Computed values

RPBE gives tetragonal MoB (compare: elements) a volume in RPBE of 10.52 Å³ per atom and a formation energy in RPBE of -0.507 eV per atom. In experiments on it, the volume is 10.23 Å³/atom (diffraction) and the formation enthalpy is -104 kJ/mol, or -0.538 eV per atom (at 298 K).
RPBE gives ScBeGe [I41md] (compare: elements) a volume in RPBE of 16.21 Å³ per atom and a formation energy in RPBE of -0.543 eV per atom.
RPBE predicts that rhombohedral GdTa$_{4}$C$_{5}$ [R-3m, #166] (compare: mixture) has a volume in RPBE of 12.20 Å³ per atom, a formation energy in RPBE of -0.490 eV per atom and a largest moment on an atom in RPBE of 6.82 μB.
RPBE gives tetragonal Mg [I4/mmm, #139] (compare: elements) a volume in RPBE of 23.70 Å³ per atom and a formation energy in RPBE of 0.029 eV per atom. Experiment gives Mg (P63/mmc) a volume of 23.24 Å³/atom (diffraction).
RPBE predicts that orthorhombic LiScZrO$_{4}$ [Pmc2$_{1}$, #26] (compare: mixture) has a volume in RPBE of 12.45 Å³ per atom and a formation energy in RPBE of -2.996 eV per atom.
RPBE gives trigonal BaSr$_{2}$As$_{2}$ [P-3m1, #164] (compare: mixture) a volume in RPBE of 38.40 Å³ per atom and a formation energy in RPBE of -1.086 eV per atom.
RPBE gives YPtSb [F-43m] (compare: elements) a volume in RPBE of 24.72 Å³ per atom and a formation energy in RPBE of -1.203 eV per atom. As measured, it has a volume of 23.05 Å³/atom (diffraction).
RPBE predicts that UOI [P4/nmm] (compare: mixture) has a volume in RPBE of 31.22 Å³ per atom, a formation energy in RPBE of -1.939 eV per atom and a largest moment on an atom in RPBE of 2.25 μB.
RPBE predicts that tetragonal LaZn$_{2}$Ga$_{2}$ [I4/mmm, #139] (compare: mixture) has a volume in RPBE of 20.62 Å³ per atom and a formation energy in RPBE of -0.506 eV per atom.
RPBE predicts that tetragonal KInO$_{2}$ [I-42d, #122] (compare: structure) has a volume in RPBE of 20.00 Å³ per atom and a formation energy in RPBE of -1.397 eV per atom.
RPBE predicts that orthorhombic Y$_{2}$InAs [Cmcm, #63] (compare: mixture) has a volume in RPBE of 27.39 Å³ per atom and a formation energy in RPBE of -0.952 eV per atom.
RPBE gives hexagonal KLi$_{2}$Be$_{3}$P$_{3}$ [P6$_{3}$/mmc, #194] (compare: mixture) a volume in RPBE of 16.72 Å³ per atom and a formation energy in RPBE of -0.500 eV per atom.
RPBE predicts that tetragonal Ta$_{4}$MoC$_{5}$ [I4/m, #87] (compare: mixture) has a volume in RPBE of 11.21 Å³ per atom and a formation energy in RPBE of -0.404 eV per atom.
RPBE gives tetragonal PbWO$_{4}$ [I4$_{1}$/amd, #141] (compare: structure) a volume in RPBE of 18.76 Å³ per atom and a formation energy in RPBE of -1.846 eV per atom. When PbWO4 (I41/a) is measured, the volume is 15.04 Å³/atom (290 K, diffraction) and the formation enthalpy is -1121 kJ/mol (298 K).
RPBE gives rhombohedral K$_{4}$NbSb$_{3}$O$_{12}$ [R-3m, #166] (compare: mixture) a volume in RPBE of 15.51 Å³ per atom and a formation energy in RPBE of -1.618 eV per atom.
RPBE predicts that orthorhombic CrO$_{3}$ [Ama2, #40] (compare: mixture) has a volume in RPBE of 22.42 Å³ per atom and a formation energy in RPBE of -1.608 eV per atom. In the lab, CrO3 (Ama2) shows a volume of 14.71 Å³/atom (diffraction) and a formation enthalpy of -585.8 kJ/mol (298 K).
RPBE gives rock-salt TiN [Fm-3m] (compare: elements) a volume in RPBE of 9.76 Å³ per atom and a formation energy in RPBE of -1.522 eV per atom. When it is measured, the volume is 9.51 Å³/atom (diffraction) and the formation enthalpy is -336 kJ/mol (NaCl type, 298 K).
RPBE gives beta-Cu$_{2}$P$_{2}$O$_{7}$ [C2/m, #12] (compare: mixture) a volume in RPBE of 12.67 Å³ per atom, a formation energy in RPBE of -1.431 eV per atom and a largest moment on an atom in RPBE of 0.60 μB. In the lab, it shows a volume of 10.91 Å³/atom (diffraction).
RPBE predicts that delafossite CuFeO$_{2}$ [R-3m, #166] (compare: mixture) has a volume in RPBE of 12.06 Å³ per atom, a formation energy in RPBE of -0.813 eV per atom and a largest moment on an atom in RPBE of 3.72 μB. Experiment gives it a volume of 11.41 Å³/atom (diffraction) and a formation enthalpy of -512.9 kJ/mol (298 K).
RPBE predicts that orthorhombic BaTiO$_{3}$ [Cmc2$_{1}$, #36] (compare: structure) has a volume in RPBE of 16.93 Å³ per atom and a formation energy in RPBE of -2.914 eV per atom. Measurements on BaTiO3 (P4mm) find a formation enthalpy of -1659.8 kJ/mol (298 K). Measurements on BaTiO3 (R3m) find a volume of 12.84 Å³/atom (diffraction).
RPBE predicts that trigonal AgSbCl [P-3m1, #164] (compare: mixture) has a volume in RPBE of 35.38 Å³ per atom and a formation energy in RPBE of -0.344 eV per atom.
RPBE predicts that rocksalt NbC (compare: mixture) has a volume in RPBE of 11.42 Å³ per atom and a formation energy in RPBE of -0.504 eV per atom. As measured, it has a volume of 11.16 Å³/atom (diffraction) and a formation enthalpy of -138.1 kJ/mol (cubic, 298 K).
RPBE predicts that PaNi2B2C [I4/mmm] (compare: mixture) has a volume in RPBE of 11.16 Å³ per atom and a formation energy in RPBE of -0.492 eV per atom.
RPBE predicts that CsInTe3 [P21/c] (compare: mixture) has a volume in RPBE of 56.05 Å³ per atom and a formation energy in RPBE of -0.624 eV per atom.
RPBE gives orthorhombic KAuO$_{2}$ [Immm, #71] (compare: structure) a volume in RPBE of 22.39 Å³ per atom and a formation energy in RPBE of -0.743 eV per atom. Experiment gives KAuO2 (Pmmm) a volume of 15.75 Å³/atom (diffraction).
RPBE gives orthorhombic Mg$_{3}$CdS$_{4}$ [Pmn2$_{1}$, #31] (compare: mixture) a volume in RPBE of 24.59 Å³ per atom and a formation energy in RPBE of -1.207 eV per atom.
RPBE predicts that orthorhombic ZnAl$_{2}$Se$_{4}$ [Amm2, #38] (compare: structure) has a volume in RPBE of 25.87 Å³ per atom and a formation energy in RPBE of -0.754 eV per atom. Measurements on ZnAl2Se4 (I-4) find a volume of 23.58 Å³/atom (diffraction).
RPBE gives triclinic Li$_{2}$Cr$_{2}$Si$_{2}$O$_{11}$ [P1, #1] (compare: mixture) a volume in RPBE of 15.39 Å³ per atom and a formation energy in RPBE of -2.113 eV per atom.
RPBE gives rhombohedral SrCa$_{2}$WO$_{6}$ [R3, #146] (compare: mixture) a volume in RPBE of 14.43 Å³ per atom and a formation energy in RPBE of -2.616 eV per atom.
RPBE gives orthorhombic UNiSi [Pnma, #62] (compare: mixture) a volume in RPBE of 17.00 Å³ per atom, a formation energy in RPBE of -0.469 eV per atom and a largest moment on an atom in RPBE of 1.72 μB.
RPBE gives rhombohedral Hf$_{3}$Pt$_{4}$ [R-3, #148] (compare: elements) a volume in RPBE of 18.46 Å³ per atom and a formation energy in RPBE of -1.081 eV per atom.
RPBE gives hexagonal Hf$_{2}$S [P6$_{3}$/mmc, #194] (compare: mixture) a volume in RPBE of 19.98 Å³ per atom and a formation energy in RPBE of -0.949 eV per atom.